## MoO3 (Pnma)
r²SCAN results
mean atomic volume: 14 Å3/atom
observed: volume = 12.68 Å³/atom (293 K, diffraction)

## CsLi2Cl3 (Pbcn, orthorhombic)
r²SCAN+rVV10 results
mean atomic volume: 25 Å3/atom

## Ag2CdSnTe3S (Cm, monoclinic)
r²SCAN+rVV10 results
mean atomic volume: 31 Å3/atom

## Ag2MgP2S6 (C2/c, monoclinic)
r²SCAN+rVV10 results
mean atomic volume: 21 Å3/atom

## cubic BaPtAs
r²SCAN+rVV10 results
mean atomic volume: 25 Å3/atom

## FeVSe4 (Cm, monoclinic)
r²SCAN+rVV10 results
mean atomic volume: 20 Å3/atom

## Cs4CaMg3F12 (R-3m, rhombohedral)
r²SCAN results
mean atomic volume: 17 Å3/atom
observed: volume = 16.65 Å³/atom (293 K, diffraction)

## Ca4Ta2O9 (P-3c1, trigonal)
r²SCAN results
mean atomic volume: 13 Å3/atom

## Sr2FeTeO6 (P-1, triclinic)
r²SCAN+U results
mean atomic volume: 13 Å3/atom

## HfZr4C5 (I4/mmm, tetragonal)
r²SCAN results
mean atomic volume: 13 Å3/atom

## Cd4BeTe5 (I-4, tetragonal)
r²SCAN+rVV10 results
mean atomic volume: 32 Å3/atom

## PtAuF6 (P-1, triclinic)
r²SCAN results
mean atomic volume: 14 Å3/atom